Simulation summary

[GFN1-xTB (tight binding)] GaAlPAs in Pmm2: average volume per atom = 22.2 Å³/atom
[DFT-PBE] TaK₂SbO₆ in Fm3̄m, cubic: ε_s = 21.2
[DFT-PBE] ZrSi₃C₂Ge₂ in R3m, rhombohedral, under 10 GPa pressure: calculated band gap = 0.00 eV
[DFT (LDA)] Al₄InBN₆ in P3m1, trigonal: average volume per atom = 10.2 Å³/atom
[DFT-PBEsol] hcp La in P6₃/mmc, hexagonal, initial structure: hcp: average volume per atom = 34.5 Å³/atom [expt.: La (Fm-3m): volume 37.03 Å³/atom (diffraction)]
[DFT (r2SCAN)] Al₃Ti₃C₅ in P6₃/mmc, hexagonal, ε_biax = -1% in the (0001) plane: average volume per atom = 10.5 Å³/atom
[PBEsol+D3] Mg3Cu3Bi4 in P-43m: calculated band gap = 0.00 eV
[DFT-PBE] SnGeSi₂O₈ in P3, trigonal: calculated band gap = 2.68 eV
[MACE-MPA-0 (machine-learned potential)] NbTaAg₂O₆ in R3̄, rhombohedral: average volume per atom = 12.6 Å³/atom
[vdW-DF-cx] VPtS2Se2 in P-3m1: magnetic moment per atom = 0.19 μ_B/atom
[DFT-PBEsol] AlYO₃ in Pnma, orthorhombic, +1% strain applied along the [001] axis: lattice constant a = 5.313 Å, b lattice parameter = 7.343 Å, unit cell dimension c = 5.214 Å, crystallographic density D_x = 5.351 g/cm3, mean nearest-neighbor separation = 1.973 Å, shortest Y–X distance (X in the first shell) = 2.248 Å [expt.: AlYO3 (perovskite, Pnma): a = 3.68 Å (cubic or pseudocubic cell, on the paper's own axes); unstrained AlYO3 (Pnma): density 5.37 g/cm³ (298 K, Ce-activated)]
[MACE-MPA-0 (machine-learned potential)] Cr₂AlCuS₆ in R3, rhombohedral: G_VRH = 13.73 GPa, VRH-averaged elastic modulus E = 38.32 GPa, C11 = 118.6 GPa, C12 = 47.29 GPa, C13 = 38.99 GPa, C33 = 76.37 GPa
[MACE-MPA-0 (machine-learned potential)] WZrBi₂O₈ in C2, monoclinic, ε_biax = +1.2% in the (010) plane: average volume per atom = 14.1 Å³/atom
[DFT (r2SCAN)] Na₂O in Pn3̄m, cubic: average volume per atom = 20.7 Å³/atom [expt.: Na2O (Fm-3m): volume 14.25 Å³/atom (diffraction)]
[vdW-DF-cx] PbHgTe2 in R-3m: heat of formation = -0.25 eV per atom
[DFT-PBEsol] rock-salt SnS in Fm-3m: average volume per atom = 23.7 Å³/atom [expt.: volume 24.39 Å³/atom (diffraction)]
[WC] InGaN2 in P3m1, +3% biaxial strain in the (11-20) plane, other dimensions held: calculated band gap = 0.00 eV [expt.: In0.5Ga0.5N (alloy, wurtzite, P63mc): band gap 1.75 eV (film, 295 K, optical absorption)]
[DFT-PBE] TiGe₂O₆ in C222, orthorhombic: crystallographic density D_x = 2.946 g/cm3, mean nearest-neighbor separation = 1.761 Å, lattice constant a = 5.454 Å, b lattice parameter = 9.810 Å, unit cell dimension c = 6.091 Å
[DFT (r2SCAN)] CaCuFeF7 in C2/c: maximum local spin moment = 4.260 μ_B
[PBE+rVV10L] ScTlK₂Br₆ in Fm3̄m, cubic, under 8 GPa pressure: calculated smallest valence-to-conduction band gap at the same k-point = 1.662 eV
[DFT-PBEsol] Zn₄GeSiO₈ in P3m1, trigonal: C13 = 94.40 GPa, C33 = 321.1 GPa, C44 = 45.58 GPa, Poisson's ratio ν_H in the Hill approximation = 0.397, aggregate compressional wave velocity V_P = 5.712 km s⁻¹, polycrystalline transverse sound velocity = 2.363 km s⁻¹
[DFT-PBE] In₂BAs₃ in P3m1, trigonal, ε_biax = +2% in the (0001) plane: out-of-plane strain normal to (0001) = -0.972 %
[DFT-PBE] LiNa₂F₃ in P3̄m1, trigonal, ε_biax = +2% in the (0001) plane: out-of-plane strain normal to (0001) = -1.178 %
[DFT-PBE] Si5C4Ge in R3m, at 5 GPa (remark: doubtful: the cell's symmetry or starting geometry may have kept it from a lower structure): density of states N(E) averaged over approximately E_F ± 0.2 eV = 0.229 states/eV per atom
[DFT (r2SCAN)] ZrHfO₄, isolated sheet: mean nearest-neighbor separation = 2.093 Å, distance between the outermost atomic planes = 1.910 Å, lattice constant a = 3.244 Å, b lattice parameter = 5.619 Å, average distance from the O site to its 3 nearest neighbors = 2.102 Å
[rigid-ion Morse (force field)] Sn₂GeSiO₈ in Cmmm, orthorhombic, ε_biax = -1.5% in the (010) plane: average volume per atom = 10.1 Å³/atom
[DFT (r2SCAN)] Ta₂ScRbO₆ in I4̄2m, tetragonal: density of states N(E) averaged over approximately E_F ± 0.2 eV = 0.614 states/eV per atom
[DFT (r2SCAN)] MnMg₄O₆ in R3̄c, rhombohedral: magnetic moment per atom = 0.00 μ_B/atom
[DFT-PBEsol] ZnHgMgS₃ in P3m1, trigonal, -2.4% biaxial (0001) strain at constant perpendicular cell length: lowest optical-branch frequency at the BZ center (negative for an imaginary mode) = 22.65 cm^-1
[rigid-ion Morse (force field)] Si₂GeO₆ in C2, monoclinic, ε_biax = +1.6% in the (001) plane: average volume per atom = 14.2 Å³/atom
[B3LYP] LaN₃O₆ in R3m, rhombohedral, ε_biax = -2.4% in the (0001) plane: calculated band gap = 4.47 eV
[DFT (LDA)] rhombohedral graphite (C) in R-3m, started as C2/m: average volume per atom = 8.3 Å³/atom [expt.: volume 8.74 Å³/atom (diffraction)]